[r²SCAN] CrTi6C4Al (P-6m2), -0.5% biaxial strain in the (0001) plane: density of states N(E) averaged over approximately EF ± 0.4 eV = 0.385 states/eV per atom, spin polarisation near the Fermi level = 7.06 %, highest spin magnetic moment among all atomic sites = 3.252 μ_B, energy difference ΔE with respect to the unstrained lattice = 0.865 meV per atom, mean in-plane stress σ∥ (positive = tensile) = -2.046 GPa
[GGA-PBE] orthorhombic BST50 (BaSrTi₂O₆) (No. 38), +1.5% axial strain in the [001] direction: calculated minimum direct band gap = 2.349 eV [expt.: BaSrTi2O6 (alloy, Pm-3m): smallest direct gap = 3.96 eV (film, optical transmittance)]
[HSE06@PBE] tetragonal GeSiO₄ (No. 113), biaxial ε∥ = +1.2%, (001) plane: calculated minimum direct band gap = 4.817 eV
[GGA-PBEsol] cubic tungsten trioxide: Voigt–Reuss–Hill shear modulus = 130.7 GPa, modulus of elasticity (Hill average) = 333.4 GPa, elastic tensor component C11 = 649.9 GPa, elastic tensor component C12 = 45.83 GPa, elastic tensor component C44 = 68.69 GPa